Relaxed structures from a DFT study of interstitial Cr in Y3Al5O12 (Ia-3d)

They can include metastable forms and reference structures, such as a clean host or a free molecule. Learned potentials proposed many of the starting structures, and made any amorphous part.

A periodic cell (Al20CrO48Y12, charge +4, atomic moments summing to 1.8 μB), relaxed in r2SCAN with forces of up to 0.16 eV/Å left:
81
Lattice="6.0052 6.0052 -6.0052 6.0052 6.0052 6.0052 6.0052 -6.0052 -6.0052" pbc="T T T"
O 11.641 0.603 -10.18
Al 9.04 -2.871 -8.953
Al 10.461 0.025 -8.992
O 13.199 2.419 -8.609
O 9.323 1.25 -8.398
Al 11.965 3.039 -7.509
O 8.444 3.657 -7.271
O 7.756 -0.35 -6.661
O 11.311 1.828 -6.41
O 6.567 -4.235 -6.346
O 12.596 4.225 -6.34
Al 8.94 -1.476 -6.008
Al 6.017 -0.014 -6.01
Al 11.877 0.012 -6.021
Y 8.963 1.482 -5.997
Y 14.966 4.549 -6.016
Al 17.87 6.05 -5.912
Al 9.176 4.535 -5.802
O 7.789 5.636 -5.701
O 6.593 1.815 -5.649
O 10.137 -0.343 -5.403
O 13.763 6.394 -5.354
O 8.353 -2.589 -4.772
O 9.606 3.315 -4.727
Y 6.009 -2.98 -4.512
Al 5.982 3.028 -4.491
Y 11.891 3.051 -4.488
O 12.205 0.706 -4.278
O 6.41 -0.584 -4.221
O 11.536 5.412 -4.241
O 8.625 1.231 -3.615
O 15.339 4.813 -3.629
O 9.294 7.219 -3.61
O 7.199 3.663 -3.382
O 4.75 2.411 -3.338
O 13.214 8.482 -3.312
Al 8.956 -2.944 -3.009
Y 4.652 0.024 -3.024
Al 7.534 0.016 -2.99
Y 10.481 0.033 -3.024
Al 8.961 2.981 -2.964
Al 10.449 6.021 -2.998
Y 13.443 6.03 -3.008
Y 7.442 6.058 -2.879
O 4.745 -2.35 -2.669
O 13.227 3.562 -2.665
O 10.75 2.418 -2.588
O 8.631 -1.196 -2.362
O 9.312 4.817 -2.381
O 2.51 1.06 -2.321
O 6.391 0.613 -1.774
O 5.576 5.423 -1.763
O 11.562 6.629 -1.777
Cr 1.958 -0.614 -1.732
Y 6.003 3.026 -1.475
Al 12.007 2.985 -1.496
Y 11.848 8.919 -1.499
O 8.345 2.628 -1.217
O 3.561 3.37 -1.193
O 9.576 8.685 -1.221
O 4.181 -0.334 -0.662
O 10.16 0.373 -0.579
O 11.413 4.229 -0.378
O 7.781 6.383 -0.447
Y 9.052 4.462 -0.103
Al 9.103 7.491 -0.099
Al 6.022 0.044 0.01
Al 8.95 1.516 0.008
Y 3.054 1.604 0.124
O 5.396 1.812 0.394
O 6.584 4.268 0.372
O 11.345 10.232 0.376
O 10.212 6.352 0.646
O 9.569 2.678 1.198
O 8.398 8.318 1.348
Al 6 3.062 1.517
Al 7.875 6.665 2
O 8.508 4.99 2.438
O 4.745 3.616 2.631
Al 9.021 2.954 2.934
O 6.267 5.361 4.265

A periodic cell (Al20CrO48Y12, charge +3, atomic moments summing to 2.7 μB), relaxed in r2SCAN with forces of up to 0.21 eV/Å left:
81
Lattice="6.0052 6.0052 -6.0052 6.0052 6.0052 6.0052 6.0052 -6.0052 -6.0052" pbc="T T T"
O 11.612 0.755 -10.198
Al 10.828 -0.72 -9.621
O 13.193 2.224 -8.622
O 9.385 1.297 -8.364
Cr 11.255 1.49 -8.26
Al 12.61 3.684 -7.818
O 8.393 3.397 -7.226
O 7.782 -0.368 -6.593
O 6.595 -4.205 -6.429
O 11.37 1.7 -6.392
O 12.661 4.289 -6.236
Al 9.007 -1.511 -6.027
Y 8.989 1.495 -5.993
Al 9.025 4.503 -6.005
Y 14.938 4.5 -5.936
Al 11.996 6.048 -5.917
O 6.602 1.821 -5.647
O 10.228 -0.402 -5.398
O 7.784 5.648 -5.403
O 13.8 6.426 -5.365
O 5.367 4.389 -5.208
O 8.406 -2.658 -4.787
O 14.37 2.57 -4.798
O 9.589 3.355 -4.782
Y 6.04 -2.924 -4.669
Y 11.98 2.978 -4.555
Al 6.062 2.924 -4.438
O 6.312 -0.585 -4.246
O 12.359 0.552 -4.177
O 11.675 5.403 -4.187
O 15.242 4.704 -3.658
O 8.644 1.164 -3.599
O 9.43 7.196 -3.597
O 13.179 8.446 -3.354
O 4.787 2.409 -3.34
O 7.244 3.575 -3.314
Al 7.436 0.057 -3.058
Y 10.509 -0.008 -3.02
Y 4.45 0.07 -3.036
Al 14.922 2.947 -2.992
Al 9.043 2.974 -2.981
Y 7.67 5.916 -3.039
Al 10.573 5.991 -2.978
Y 13.565 6.018 -2.976
Al 9.057 8.924 -3.042
O 10.783 2.333 -2.661
O 13.192 3.592 -2.67
O 4.992 -2.509 -2.601
O 8.197 -1.412 -2.365
O 2.599 1.196 -2.374
O 9.441 4.764 -2.389
O 5.598 5.495 -1.997
O 6.339 0.582 -1.786
O 11.666 6.66 -1.779
Al 11.982 3.004 -1.569
Y 6.036 2.917 -1.452
Y 12.024 9.004 -1.503
O 8.427 2.612 -1.206
O 3.603 3.361 -1.235
O 9.599 8.688 -1.203
O 4.236 -0.374 -0.604
O 10.207 0.306 -0.598
O 7.769 6.326 -0.625
O 11.394 4.23 -0.436
Al 12.046 0.071 -0.053
Y 3.023 1.491 -0.023
Al 9.032 1.505 0.028
Y 9.017 4.499 -0.011
Al 11.986 6.019 -0.039
Al 8.978 7.489 -0.028
Al 6.018 5.965 0.071
O 6.577 4.206 0.339
O 5.373 1.794 0.4
O 10.213 6.384 0.578
O 9.629 2.667 1.237
Al 5.96 3.028 1.511
O 8.664 4.789 2.426
O 4.743 3.652 2.657
Al 8.93 3.031 2.989
Al 7.494 5.968 3.042
O 6.348 5.347 4.26

A periodic cell (Al20CrO48Y12, charge +4, atomic moments summing to 1.8 μB), relaxed in r2SCAN with forces of up to 0.18 eV/Å left:
81
Lattice="6.0052 6.0052 -6.0052 6.0052 6.0052 6.0052 6.0052 -6.0052 -6.0052" pbc="T T T"
O 11.664 0.675 -10.258
O 9.356 -1.14 -9.198
Al 10.49 0.219 -9.131
O 13.198 2.393 -8.612
O 9.326 1.289 -8.372
O 11.408 -0.536 -7.762
Al 11.984 3.031 -7.498
Al 9.679 -1.097 -7.232
O 8.382 3.473 -7.217
O 7.963 -0.454 -6.586
O 6.598 -4.193 -6.385
O 12.601 4.248 -6.378
O 11.38 1.809 -6.345
Y 9.043 1.706 -6.081
Al 12.056 0.051 -5.961
Y 14.998 4.488 -6.036
Al 8.973 4.588 -5.973
Al 11.944 6.005 -5.964
O 6.613 1.772 -5.666
O 10.146 -0.466 -5.566
O 13.813 6.35 -5.378
O 7.773 5.687 -5.335
Cr 8.449 -0.893 -4.891
O 14.417 2.689 -4.777
O 9.562 3.411 -4.757
O 8.3 -2.609 -4.695
Y 5.92 -3.029 -4.516
Al 6.008 2.995 -4.507
Y 12.012 3.044 -4.485
O 6.534 -0.649 -4.259
O 12.315 0.598 -4.191
O 11.585 5.397 -4.211
O 8.625 0.822 -3.916
O 9.349 7.249 -3.594
O 4.793 2.357 -3.404
O 7.238 3.574 -3.353
O 13.19 8.464 -3.374
Y 13.421 6.11 -3.123
Y 4.431 0.004 -2.984
Al 9.047 3.201 -2.959
Al 10.49 6.049 -2.991
Y 7.492 6.053 -2.985
Al 9.014 8.944 -2.904
Al 7.443 0.016 -2.838
Y 10.572 0.079 -2.835
O 4.767 -2.364 -2.639
O 10.743 2.439 -2.63
O 13.225 3.614 -2.634
O 8.626 -1.216 -2.425
O 2.608 1.178 -2.415
O 9.352 4.878 -2.334
O 11.664 6.624 -1.794
O 6.307 0.621 -1.74
Y 6.047 2.892 -1.501
Al 12.01 3.041 -1.496
Y 12.002 9.057 -1.497
O 8.419 2.565 -1.284
O 3.703 3.206 -1.26
O 9.616 8.628 -1.183
O 4.183 -0.32 -0.592
O 10.216 0.359 -0.589
O 7.76 6.4 -0.59
O 11.408 4.264 -0.357
Al 0.031 0.013 0.008
Al 9 1.499 -0.001
Y 2.997 1.555 0.024
Y 8.968 4.504 0.015
Al 11.885 6.062 -0.037
Al 8.989 7.514 0.036
O 6.568 4.241 0.312
O 5.412 1.783 0.42
O 11.374 10.25 0.421
O 10.195 6.367 0.638
O 9.583 2.621 1.222
Al 5.954 3.063 1.5
O 8.606 4.804 2.35
O 4.736 3.665 2.644
Al 8.954 3.08 2.993
Al 7.481 5.987 3
Al 8.982 8.903 2.996
O 6.389 5.4 4.254

A periodic cell (Al20CrO48Y12, charge +4, atomic moments summing to 1.8 μB), relaxed in r2SCAN with forces of up to 0.30 eV/Å left:
81
Lattice="6.0052 6.0052 -6.0052 6.0052 6.0052 6.0052 6.0052 -6.0052 -6.0052" pbc="T T T"
O 11.551 0.607 -10.052
O 13.219 2.33 -8.67
O 10.829 3.335 -8.636
Cr 10.997 1.223 -8.404
O 9.302 1.266 -8.35
Al 12.206 3.184 -7.525
O 8.381 3.378 -7.214
O 11.474 1.726 -6.663
O 7.782 -0.37 -6.605
O 6.604 -4.199 -6.36
O 12.639 4.279 -6.32
Al 9.035 -1.482 -6.045
Al 9.025 4.514 -6.014
Y 14.929 4.526 -6.043
Y 8.9 1.497 -5.912
O 6.622 1.773 -5.66
O 10.251 -0.315 -5.459
O 5.461 4.352 -5.358
O 7.803 5.672 -5.399
O 13.78 6.429 -5.432
O 8.438 -2.609 -4.799
O 14.36 2.613 -4.815
O 9.65 3.356 -4.811
Y 6.106 -2.889 -4.596
Al 6.195 2.938 -4.501
Y 12.012 3.019 -4.467
O 6.337 -0.617 -4.201
O 12.368 0.627 -4.249
O 11.665 5.402 -4.222
O 15.213 4.77 -3.713
O 8.603 1.231 -3.616
Al 4.903 4.866 -3.616
O 9.435 7.238 -3.608
O 4.847 2.82 -3.369
O 13.195 8.418 -3.362
O 7.292 3.658 -3.344
Y 4.471 0.012 -3.012
Al 7.49 0.01 -3.011
Y 10.489 0 -3.014
Al 9.071 3.005 -2.978
Al 14.908 3.009 -3.003
Y 7.703 5.983 -3.017
Al 10.573 6.024 -3.003
Y 13.514 5.996 -3.02
O 10.799 2.351 -2.64
O 13.174 3.603 -2.64
O 8.576 -1.234 -2.4
O 2.667 1.239 -2.443
O 9.461 4.79 -2.398
O 5.551 5.427 -1.952
O 6.332 0.64 -1.827
O 11.661 6.65 -1.782
Al 11.978 3 -1.509
Y 11.997 9.005 -1.525
Y 6.106 2.904 -1.44
O 8.456 2.632 -1.214
O 3.599 3.378 -1.247
O 9.625 8.672 -1.21
O 4.24 -0.388 -0.65
O 10.261 0.342 -0.559
O 7.793 6.344 -0.635
O 11.391 4.236 -0.393
Al 5.997 0.043 0.033
Y 3.039 1.526 -0.014
Al 9.046 1.507 0.027
Y 9.05 4.505 -0.011
Al 11.997 6.002 -0.037
Al 9.007 7.508 -0.012
Al 6.057 5.938 0.054
O 6.608 4.2 0.341
O 5.375 1.79 0.381
O 10.24 6.415 0.634
O 9.612 2.655 1.249
Al 5.984 3.01 1.501
O 8.652 4.815 2.408
O 4.795 3.655 2.631
Al 3.057 3.012 2.972
Al 8.891 3.082 2.968
Al 7.504 6.04 2.979
O 6.382 5.4 4.199
Al 6.073 6.05 5.896

A periodic cell (Al20CrO48Y12, charge +5, atomic moments summing to 0.9 μB), relaxed in r2SCAN with forces of up to 0.47 eV/Å left:
81
Lattice="6.0052 6.0052 -6.0052 6.0052 6.0052 6.0052 6.0052 -6.0052 -6.0052" pbc="T T T"
O 11.585 0.723 -10.111
Al 10.886 -0.847 -9.673
O 12.958 2.121 -8.584
O 9.521 1.345 -8.394
Cr 11.187 1.383 -8.235
O 11.561 -0.426 -7.974
Al 12.542 3.673 -7.81
O 8.427 3.35 -7.233
O 7.804 -0.35 -6.625
O 11.406 1.662 -6.511
O 6.585 -4.21 -6.405
O 12.628 4.266 -6.229
Al 9.022 -1.5 -6.027
Al 9.038 4.494 -6.013
Y 14.918 4.495 -5.953
Y 8.915 1.49 -5.887
Al 11.977 6.032 -5.919
O 6.625 1.806 -5.639
O 10.236 -0.36 -5.395
O 7.784 5.636 -5.407
O 13.791 6.416 -5.374
O 5.391 4.362 -5.256
O 8.413 -2.646 -4.775
O 14.379 2.59 -4.793
O 9.597 3.341 -4.776
Y 6.019 -2.923 -4.67
Y 12.001 2.997 -4.515
Al 6.087 2.91 -4.442
O 6.302 -0.597 -4.257
O 12.357 0.596 -4.187
O 11.66 5.401 -4.177
O 8.623 1.158 -3.577
O 15.253 4.745 -3.641
O 9.399 7.222 -3.571
O 4.799 2.466 -3.337
O 7.22 3.622 -3.298
O 13.228 8.438 -3.345
Al 7.426 0.018 -3.06
Y 4.445 0.125 -3.068
Y 7.701 5.912 -3.054
Y 10.526 0.02 -3.003
Al 9.055 2.983 -2.959
Al 14.926 2.976 -2.979
Al 10.563 6.01 -2.967
Y 13.515 6.006 -3.011
O 10.79 2.334 -2.651
O 13.19 3.609 -2.664
O 4.926 -2.548 -2.598
O 8.136 -1.49 -2.381
O 2.602 1.233 -2.367
O 9.447 4.767 -2.387
O 6.333 0.557 -1.791
O 11.67 6.679 -1.786
Al 11.988 3.005 -1.554
Y 12.035 9.004 -1.499
Y 6.067 2.844 -1.432
O 8.435 2.605 -1.208
O 3.634 3.38 -1.23
O 9.569 8.69 -1.234
O 4.23 -0.374 -0.615
O 10.22 0.294 -0.586
O 7.757 6.329 -0.615
O 11.398 4.238 -0.438
Al 11.984 6.015 -0.052
Y 3.02 1.498 -0.027
Al 9.035 1.497 0.031
Y 9.034 4.508 -0.028
Al 8.974 7.501 -0.032
Al 6.051 5.923 0.121
O 6.589 4.186 0.332
O 5.373 1.777 0.426
O 10.221 6.407 0.566
O 9.626 2.668 1.242
Al 5.998 3.011 1.517
O 8.663 4.843 2.399
O 4.791 3.676 2.651
Al 3.133 2.97 2.935
Al 8.938 3.135 2.958
Al 7.501 6.015 3.031
O 6.374 5.351 4.235
Al 6.064 6.058 5.905

A periodic cell (Al40CrO96Y24, charge +4, atomic moments summing to 1.8 μB), relaxed in r2SCAN with forces of up to 0.10 eV/Å left:
161
Lattice="0 0 -12.0104 0 12.0104 0 12.0104 0 0" pbc="T T T"
Al 5.99 0.022 -12.001
Al 9.015 1.525 -11.979
Al 2.995 4.504 -12.003
Al 2.994 10.508 -12.004
O 0.6 7.833 -11.663
O 5.374 1.804 -11.623
O 6.621 4.226 -11.619
O 7.776 0.413 -11.398
O 4.215 5.622 -11.387
O 10.215 6.396 -11.414
O 1.766 11.669 -11.399
O 11.403 10.433 -11.203
O 9.611 2.693 -10.766
O 2.39 3.344 -10.775
O 8.361 8.622 -10.807
O 3.578 9.372 -10.778
Y 0.021 3.097 -10.667
Al 5.984 3.021 -10.503
Al 0.071 8.948 -10.461
Y 5.993 9.009 -10.501
O 0.31 5.422 -10.251
O 6.363 6.598 -10.204
O 5.679 11.399 -10.212
O 11.606 0.814 -10.129
O 9.222 10.742 -9.675
Al 10.818 11.303 -9.664
O 3.419 1.179 -9.609
O 8.679 4.818 -9.568
O 2.655 7.178 -9.607
O 7.2 2.413 -9.363
O 4.754 3.638 -9.354
O 10.803 8.436 -9.363
O 1.244 9.59 -9.319
Al 3.077 2.913 -9.052
Al 1.452 6.064 -9.077
Y 7.53 0.008 -9.001
Al 8.902 3.077 -9.038
Y 4.543 6.011 -9.024
Al 7.497 6.01 -8.987
Y 10.465 6.103 -9.032
Al 3.044 8.975 -8.98
Al 8.925 8.985 -8.997
Y 1.66 11.917 -9.027
Al 4.571 11.988 -8.99
O 1.131 2.19 -8.607
O 11.021 3.485 -8.57
O 4.791 8.366 -8.632
O 7.192 9.604 -8.618
O 9.485 1.321 -8.432
O 2.193 4.579 -8.397
O 8.618 7.234 -8.395
O 3.439 10.768 -8.388
Cr 11.226 1.499 -8.229
O 11.572 11.522 -8.018
O 5.656 0.629 -7.778
Al 0.656 3.702 -7.812
O 6.376 5.374 -7.788
O 0.354 6.58 -7.801
Y 5.989 3.003 -7.472
Y 0.023 8.911 -7.462
Al 5.993 8.988 -7.49
O 3.531 2.648 -7.233
O 8.423 3.352 -7.227
O 2.406 8.617 -7.213
O 9.636 9.378 -7.244
O 4.188 6.319 -6.657
O 1.76 0.307 -6.61
O 10.247 5.634 -6.634
O 7.803 11.659 -6.636
O 11.443 1.682 -6.488
O 6.597 7.77 -6.366
O 5.401 10.216 -6.368
O 0.667 4.271 -6.219
Al 2.972 1.476 -6.012
Al 9.04 4.499 -6.017
Al 6.017 5.992 -5.999
Al 3.019 7.487 -6
Y 8.985 7.506 -5.982
Y 3.045 10.481 -5.981
Al 9.019 10.514 -6.038
Al 5.991 11.998 -6.003
Y 8.882 1.501 -5.881
Al 11.999 6.028 -5.924
Al 0.031 11.936 -5.902
Y 3.069 4.502 -5.84
O 0.561 10.195 -5.676
O 6.601 1.788 -5.616
O 5.395 4.204 -5.617
O 11.397 7.779 -5.616
O 4.207 0.367 -5.419
O 7.81 5.618 -5.408
O 1.798 6.39 -5.359
O 10.23 11.662 -5.422
O 2.389 2.588 -4.774
O 9.64 3.352 -4.802
O 3.617 8.623 -4.786
O 8.411 9.395 -4.807
Al 5.996 2.998 -4.472
Y 12.003 2.992 -4.527
Y 6.012 9.003 -4.494
Al 11.99 9.003 -4.495
O 0.355 0.589 -4.199
O 11.62 5.408 -4.19
O 5.623 6.593 -4.222
O 6.365 11.41 -4.223
O 8.618 1.213 -3.599
O 3.373 4.779 -3.583
O 9.368 7.242 -3.596
O 2.611 10.786 -3.619
O 4.777 2.39 -3.353
O 7.226 3.601 -3.363
O 1.196 8.415 -3.361
O 10.79 9.638 -3.374
Al 7.474 0.004 -2.994
Y 10.474 -0.001 -2.99
Al 2.992 2.979 -2.988
Al 9.006 3.014 -2.988
Y 1.492 6.003 -2.991
Al 4.505 6.007 -2.984
Y 7.497 6.009 -3.01
Al 10.492 6.024 -2.991
Al 3.005 9.005 -3.004
Al 9.001 9.02 -3.015
Al 1.495 11.991 -2.983
Y 4.496 12.006 -3.004
O 10.781 2.372 -2.653
O 1.204 3.612 -2.676
O 7.225 8.419 -2.621
O 4.777 9.616 -2.633
O 2.614 1.197 -2.372
O 9.37 4.796 -2.399
O 3.361 7.219 -2.387
O 8.62 10.808 -2.392
O 6.355 0.613 -1.775
O 5.636 5.396 -1.775
O 11.634 6.646 -1.789
O 0.345 11.374 -1.755
Al 11.992 3.024 -1.568
Y 6.007 3.006 -1.494
Y 0.016 9 -1.541
Al 5.987 9.005 -1.503
O 8.423 2.635 -1.204
O 3.582 3.373 -1.209
O 9.66 8.693 -1.186
O 2.378 9.39 -1.213
O 1.77 5.639 -0.577
O 7.789 6.388 -0.615
O 4.211 11.64 -0.579
O 10.236 0.353 -0.527
O 0.599 1.821 -0.415
O 11.39 4.243 -0.436
O 5.389 7.793 -0.359
O 6.585 10.233 -0.372
Al 0.045 0.086 -0.08
Y 8.841 10.51 -0.067
Y 3.043 1.501 -0.041
Y 8.983 4.53 -0.042
Al 6.006 6.006 -0.003
Al 11.982 6.036 -0.041
Y 3.04 7.506 -0.038
Al 9.002 7.525 -0.017

A periodic cell (Al40CrO96Y24, charge +2, atomic moments summing to 3.4 μB), relaxed in r2SCAN:
161
Lattice="0 0 -12.0104 0 12.0104 0 12.0104 0 0" pbc="T T T"
Al 9.03 1.492 -11.985
O 5.372 1.805 -11.656
O 6.614 4.226 -11.666
O 0.674 7.709 -11.733
O 7.771 0.393 -11.426
O 4.228 5.624 -11.421
O 10.257 6.396 -11.376
O 11.479 10.203 -11.429
O 1.802 11.65 -11.411
O 9.633 2.633 -10.768
O 2.395 3.368 -10.804
O 8.381 8.612 -10.814
O 3.639 9.361 -10.819
Al 5.961 3.038 -10.536
Y 0.008 3.057 -10.528
Al 0.226 8.815 -10.537
Y 5.993 9.006 -10.519
O 11.586 0.41 -10.183
O 0.367 5.384 -10.231
O 6.37 6.615 -10.237
O 5.66 11.41 -10.24
O 9.254 10.749 -9.704
Al 10.97 10.751 -9.698
O 3.421 1.222 -9.615
O 8.628 4.807 -9.63
O 2.623 7.209 -9.635
O 7.163 2.462 -9.41
O 4.764 3.64 -9.384
O 10.875 8.739 -9.403
O 1.32 9.573 -9.423
Al 4.564 0.007 -9.012
Y 7.551 0.037 -9.02
Al 3.018 3.012 -9.018
Al 8.898 3.073 -9.001
Y 10.499 5.925 -8.99
Al 1.51 5.989 -9.019
Y 4.507 5.998 -9.014
Al 7.499 6.027 -9.021
Al 3.062 8.987 -9.019
Al 8.905 8.992 -9.002
Y 1.64 11.993 -9.035
O 1.214 2.382 -8.67
O 10.803 3.624 -8.618
O 4.792 8.379 -8.643
O 7.186 9.595 -8.638
O 8.694 7.217 -8.451
O 2.611 4.778 -8.391
O 3.429 10.793 -8.409
Cr 10.927 0.888 -8.33
O 9.127 1.403 -8.289
O 11.736 11.148 -8.015
O 5.666 0.616 -7.791
O 6.374 5.435 -7.801
O 0.351 6.613 -7.825
Y 5.991 3.014 -7.517
Al 0.073 3.087 -7.518
Y 0.101 8.925 -7.455
Al 5.988 8.999 -7.501
O 3.584 2.626 -7.225
O 8.328 3.475 -7.19
O 2.421 8.632 -7.227
O 9.594 9.367 -7.249
O 1.757 0.344 -6.608
O 10.234 5.639 -6.603
O 4.221 6.372 -6.614
O 7.78 11.625 -6.594
O 11.409 1.715 -6.528
O 6.626 7.798 -6.378
O 5.382 10.213 -6.373
O 0.618 4.224 -6.341
Al 2.988 1.493 -6.009
Y 8.88 1.532 -5.97
Y 3.027 4.504 -5.99
Al 9.006 4.53 -5.973
Al 6.012 6.015 -6.008
Al 12.007 6.003 -5.981
Al 3.017 7.498 -6
Y 9.008 7.521 -6
Y 3.041 10.497 -5.999
Al 9.02 10.512 -6.034
Al 5.996 12 -6.014
Al 0.06 11.953 -5.881
O 6.59 1.785 -5.633
O 5.399 4.226 -5.642
O 11.413 7.783 -5.623
O 0.61 10.201 -5.62
O 10.259 11.655 -5.47
O 4.204 0.364 -5.414
O 7.799 5.665 -5.372
O 1.782 6.379 -5.412
O 2.374 2.617 -4.792
O 9.638 3.36 -4.796
O 3.6 8.637 -4.786
O 8.43 9.389 -4.795
Al 5.99 3.008 -4.509
Y 12.006 3 -4.487
Y 6.015 9.009 -4.507
Al 12.003 8.993 -4.485
O 0.362 0.605 -4.187
O 11.643 5.383 -4.216
O 5.632 6.62 -4.224
O 6.356 11.403 -4.223
O 8.632 1.205 -3.608
O 3.364 4.783 -3.615
O 9.391 7.227 -3.606
O 2.619 10.79 -3.609
O 4.777 2.394 -3.383
O 7.225 3.591 -3.384
O 1.201 8.393 -3.351
O 10.799 9.631 -3.369
Y 4.497 0.002 -3.007
Al 7.484 0.001 -3.013
Al 2.999 2.993 -3.007
Al 9.006 2.997 -2.995
Y 1.503 5.993 -3.003
Al 4.505 6 -3.016
Y 7.505 6.008 -3.01
Al 10.505 5.995 -3.01
Al 3.003 9.006 -3.004
Al 9.012 9.004 -3.018
Al 1.501 11.994 -2.973
Y 10.479 12.009 -2.985
O 10.792 2.369 -2.631
O 1.198 3.588 -2.644
O 7.233 8.409 -2.636
O 4.783 9.609 -2.64
O 2.615 1.209 -2.38
O 9.378 4.778 -2.407
O 3.37 7.216 -2.406
O 8.62 10.794 -2.411
O 6.364 0.611 -1.796
O 5.641 5.399 -1.803
O 11.632 6.599 -1.797
O 0.355 11.378 -1.761
Y 6.008 3.001 -1.515
Al 12.001 2.989 -1.507
Y -0.001 8.994 -1.522
Al 5.998 9 -1.519
O 8.432 2.62 -1.206
O 3.609 3.364 -1.23
O 9.647 8.659 -1.208
O 2.386 9.381 -1.215
O 10.224 0.306 -0.573
O 1.795 5.599 -0.634
O 7.818 6.371 -0.619
O 4.221 11.644 -0.614
O 11.398 4.211 -0.384
O 5.41 7.783 -0.388
O 6.591 10.227 -0.39
O 0.567 1.784 -0.338
Y 3.058 7.48 -0.054
Y 8.849 10.496 -0.078
Al 0.026 0.02 -0.031
Al 5.991 0.024 -0.003
Y 3.03 1.507 -0.013
Al 3.015 4.492 -0.013
Y 8.999 4.498 -0.018
Al 0.009 5.964 -0.042
Al 6.02 6.003 -0.016
Al 9.03 7.501 -0.007
Al 3.021 10.504 -0.009

A periodic cell (Al40CrO96Y24, atomic moments summing to 1.9 μB), relaxed in r2SCAN:
161
Lattice="0 0 -12.0104 0 12.0104 0 12.0104 0 0" pbc="T T T"
Y 3.008 7.509 -12.007
Al 9.002 7.509 -12.004
Al 3.016 10.514 -12.009
Y 8.996 10.505 -12.005
O 5.421 1.797 -11.653
O 0.601 7.789 -11.653
O 6.616 4.222 -11.645
O 11.403 10.213 -11.637
O 1.778 11.669 -11.515
O 7.796 0.373 -11.405
O 4.232 5.646 -11.415
O 10.221 6.382 -11.402
O 9.596 2.647 -10.804
O 2.455 3.39 -10.798
O 8.4 8.637 -10.786
O 3.612 9.382 -10.782
Al 6.013 3.01 -10.512
Y 11.929 3.146 -10.534
Y 6.016 9.008 -10.505
Al 11.993 8.98 -10.511
O 11.599 0.573 -10.255
O 0.373 5.435 -10.226
O 6.388 6.607 -10.228
O 5.646 11.415 -10.233
Cr 1.502 1.124 -10.13
O 3.417 1.249 -9.581
O 8.638 4.793 -9.614
O 2.663 7.193 -9.623
O 9.368 10.794 -9.61
O 7.22 2.398 -9.38
O 4.818 3.63 -9.365
O 10.786 8.399 -9.365
O 1.233 9.477 -9.377
Y 7.507 0.001 -9.008
Al 10.495 0.002 -9.002
Al 8.996 3.008 -9.007
Al 3.05 3.063 -8.993
Al 1.514 6.005 -9.001
Y 4.528 5.998 -9.008
Al 7.51 6.006 -9.006
Y 10.502 6.016 -8.998
Al 3.055 8.932 -8.991
Al 9.004 9.009 -8.994
Al 4.519 12.005 -9.009
O 1.227 2.508 -8.664
O 10.769 3.622 -8.615
O 4.822 8.348 -8.638
O 7.216 9.615 -8.633
Y 1.502 11.538 -8.534
O 9.37 1.226 -8.412
O 2.658 4.81 -8.381
O 8.636 7.219 -8.397
O 3.52 10.705 -8.357
O 5.647 0.603 -7.79
O 6.386 5.399 -7.787
O 0.375 6.594 -7.784
O 11.494 11.361 -7.701
Y 6.019 2.998 -7.501
Al 11.999 3.002 -7.51
Y 12.007 8.946 -7.466
Al 6.011 8.999 -7.498
O 3.612 2.631 -7.209
O 8.39 3.369 -7.218
O 2.425 8.595 -7.206
O 9.596 9.355 -7.201
O 10.221 5.633 -6.605
O 4.231 6.361 -6.592
O 7.799 11.637 -6.612
O 1.771 0.37 -6.473
O 11.403 1.775 -6.378
O 0.601 4.208 -6.373
O 6.619 7.784 -6.368
O 5.419 10.205 -6.35
Al 3.023 1.505 -5.977
Y 8.999 1.498 -6.004
Y 3.009 4.501 -6
Al 9.005 4.499 -6.007
Al 6.012 5.998 -6
Al 12.009 5.985 -5.995
Al 3.016 7.481 -5.982
Y 8.999 7.499 -5.993
Al 9.004 10.501 -5.995
Al 6.011 11.998 -6.005
Y 3.008 10.469 -5.943
Al 11.96 11.995 -5.928
O 6.616 1.779 -5.634
O 5.408 4.21 -5.636
O 11.407 7.766 -5.609
O 0.579 10.21 -5.591
O 4.229 0.358 -5.394
O 7.793 5.626 -5.394
O 1.786 6.36 -5.39
O 10.193 11.641 -5.344
O 2.404 2.645 -4.785
O 9.611 3.366 -4.796
O 3.608 8.613 -4.762
O 8.396 9.371 -4.78
Al 6.013 2.997 -4.506
Y 12.008 3 -4.506
Y 6.016 8.997 -4.495
Al 11.999 8.986 -4.477
O 0.342 0.616 -4.189
O 11.639 5.385 -4.21
O 5.641 6.609 -4.214
O 6.379 11.402 -4.215
O 8.628 1.22 -3.602
O 3.378 4.801 -3.622
O 9.375 7.217 -3.605
O 2.63 10.788 -3.59
O 4.794 2.396 -3.378
O 7.223 3.61 -3.377
O 1.219 8.394 -3.357
O 10.784 9.597 -3.357
Y 10.488 0.002 -2.994
Al 3.009 3.021 -3.025
Al 9.005 3.006 -3.007
Y 1.502 6.001 -2.998
Al 4.509 6.007 -2.998
Y 7.507 6.008 -3.005
Al 10.506 6.002 -3.003
Al 3.007 8.999 -2.981
Al 9.003 9.003 -2.995
Al 1.49 12.005 -3.001
Y 4.514 12.004 -3.01
Al 7.505 12.008 -3.001
O 10.783 2.409 -2.642
O 1.218 3.609 -2.639
O 7.222 8.397 -2.623
O 4.794 9.61 -2.629
O 2.631 1.219 -2.431
O 9.369 4.793 -2.402
O 3.376 7.214 -2.382
O 8.63 10.79 -2.395
O 6.378 0.607 -1.789
O 5.647 5.405 -1.789
O 11.637 6.625 -1.798
O 0.346 11.385 -1.805
Y 6.019 3.011 -1.51
Al 11.999 3.013 -1.516
Al 6.01 9.011 -1.496
Y 12.006 9.004 -1.498
O 3.623 3.424 -1.257
O 8.4 2.639 -1.218
O 9.607 8.639 -1.206
O 2.404 9.376 -1.204
O 10.197 0.359 -0.626
O 1.787 5.643 -0.606
O 7.793 6.38 -0.607
O 4.247 11.619 -0.617
O 0.549 1.792 -0.386
O 11.393 4.261 -0.42
O 5.404 7.8 -0.363
O 6.626 10.222 -0.365
Y 3.088 1.528 -0.144
Al 11.965 11.997 -0.059
Al 6.02 0.001 -0.004
Al 9.002 1.506 -0.006
Al 3.016 4.519 -0.009
Y 8.996 4.514 -0.008
Al 6.01 6.011 -0.002
Al 12.006 6.029 -0.018
